Within r2SCAN, zinc-blende CdTe in F-43m (-1.2% uniaxial strain along [110]) is found to have a theoretical band-gap energy of 1.12 eV. Measurements on unstrained CdTe (F-43m) find a band gap of 1.47 eV (300 K).

Al1 As1 Ga2 P2 in P3m1 was studied in PBE, where its theoretical band-gap energy equals 1.10 eV.

Within LDA, Ge5 Si1 Sn2 in Ama2 is found to have a theoretical band-gap energy of 0.00 eV.

Within PBE0, O2 Ti1 in P3$_1$21 (+1% uniaxial deformation along [11$\bar{2}$0]) is found to have a theoretical band-gap energy of 5.82 eV. In experiments on unstrained O2 Ti1 (anatase, I41/amd), the band gap is 3.2 eV (bulk value).

Al4 O7 Sr1 in C2/c (uniaxially strained by -3.6% along [100], zero transverse strain) was studied in HSE06@PBE, where its theoretical band-gap energy equals 5.75 eV. In the lab, Al4 O7 Sr1 (C2/c) shows an optical gap of 5.11 eV (powder, doped with 15% Dy3+, combustion synthesis, UV absorption).

Within PBE0@PBE, O2 Sn1 Zn1 in Cm is found to have a theoretical band-gap energy of 3.02 eV.

Within LDA, Cd1 In1 in P$\bar{6}$m2 is found to have a theoretical band-gap energy of 0.00 eV.

Al1 As4 Ga1 In2 in Pmm2 ((100) biaxial strain, ε = -2.4%) was studied in PBE, where its theoretical band-gap energy equals 0.46 eV.

cubic ZnTe (biaxially strained by +2.25% in the (001) plane, cell otherwise fixed) was studied in HSE06@PBE, where its theoretical band-gap energy equals 1.90 eV. In experiments on unstrained ZnTe (F-43m), the band gap is 2.26 eV.

Se3 Ta2 Te1 in P3m1 was studied in HSE06, where its theoretical band-gap energy equals 0.00 eV.

Within HSE06, a sheet of RuFeBr6 (-1.6% biaxial strain in its plane) (remark: doubtful) is found to have a theoretical band-gap energy of 0.00 eV.

O4 Sn1 Sr2 in I4/mmm (using the Sr$_2$MoO$_4$ cell parameters) was studied in PBEsol, where its theoretical band-gap energy equals 3.50 eV. Experimentally, unstrained O4 Sn1 Sr2 (Cmce) has an optical gap of 4.6 eV (roughly, at an unstated temperature, by optical absorption).

Lu4IrAuAg2 in R-3m (-3.6% uniaxial strain along [0001]) was studied in PBEsol, where its theoretical band-gap energy equals 0.00 eV.

Within PBEsol, As1 K4 P1 Zn1 in R3m (-1.5% uniaxial deformation along [11$\bar{2}$0]) is found to have a theoretical band-gap energy of 0.85 eV.

GeC5 in P3m1 (on the lattice of SiC5) was studied in r2SCAN (remark: doubtful), where its theoretical band-gap energy equals 1.19 eV.

Within r2SCAN+SOC, C1 Ge1 Si2 in P6$_3$mc (biaxially strained by +4.5% in the (0001) plane, cell otherwise fixed) is found to have a theoretical band-gap energy of 0.00 eV.

Within AM05, C2 Si1 Ti1 in P3m1 is found to have a theoretical band-gap energy of 1.10 eV.

Within HSE06@PBE, BaCaZr2O6 in P4/mmm is found to have a theoretical band-gap energy of 5.22 eV.

Within r2SCAN+D3(BJ), InBSb2 in R3 is found to have a theoretical band-gap energy of 0.00 eV.

Within PBE, Cd2 Ge1 Mg1 O4 in Amm2 is found to have a theoretical band-gap energy of 0.28 eV.

3R-MoTe2 in R3m was studied in PBE0+SOC, where its theoretical band-gap energy equals 1.76 eV. In experiments on MoTe2 (2H hexagonal, P63/mmc), the band gap is 0.83 eV.

ZrSiO4 in Pmmm was studied in HSE06@PBE, where its theoretical band-gap energy equals 3.42 eV. When ZrSiO4 (I41/amd) is measured, the band gap is 7.1 eV (estimate from synchrotron-excited luminescence spectra).

Within GFN1-xTB (tight binding), C8 Si7 Ti1 in P3m1 (biaxially strained by -4.5% in the (0001) plane, cell otherwise fixed) (remark: doubtful: the gap is so narrow that the bands may be crossed or inverted) is found to have a theoretical band-gap energy of 0.06 eV.

Within PBEsol, Ge1 Pd2 Si1 in P2$_1$/m (using the Ni$_2$GeSi cell parameters) is found to have a theoretical band-gap energy of 0.00 eV.

Within RPBE, Hf1 Ni2 O6 Ti1 in R3 is found to have a theoretical band-gap energy of 1.16 eV.

Within HSE06@PBE, O4 Pb1 Sr2 in I4/mmm (P = 4 GPa) is found to have a theoretical band-gap energy of 2.71 eV. Experiment gives O4 Pb1 Sr2 (orthorhombic Pbam) at ambient pressure a band gap of 1.75 eV (powder, 300 K, UV-Vis diffuse reflectance).

rock-salt RbH in Fm-3m was studied in GW (G0W0@PBE), where its theoretical band-gap energy equals 5.22 eV. When it is measured, the optical gap is 4.91 eV (at an unstated temperature, by optical transmission).

Within PBE, Co2GeSi in P21 (+3% biaxial strain in the (001) plane) is found to have a theoretical band-gap energy of 0.00 eV.

bcc Cu was studied in RPBE, where its theoretical band-gap energy equals 0.00 eV. Measurements on Cu (Fm-3m) find a band gap of 0 eV (a metal, no gap).

Within GW (G0W0@PBEsol), C1 O6 Si2 in C2 is found to have a theoretical band-gap energy of 8.87 eV.

GaAl2N3 in P3m1 (P3m1 order with 33% unlike pairs) was studied in HSE06@PBE, where its theoretical band-gap energy equals 4.67 eV. Experimentally, GaAl2N3 (alloy, P63mc) has a band gap of 4.87 eV (film, optical transmittance and reflectance).

Li2ZrMoO6 in R3 was studied in PBE, where its theoretical band-gap energy equals 3.12 eV.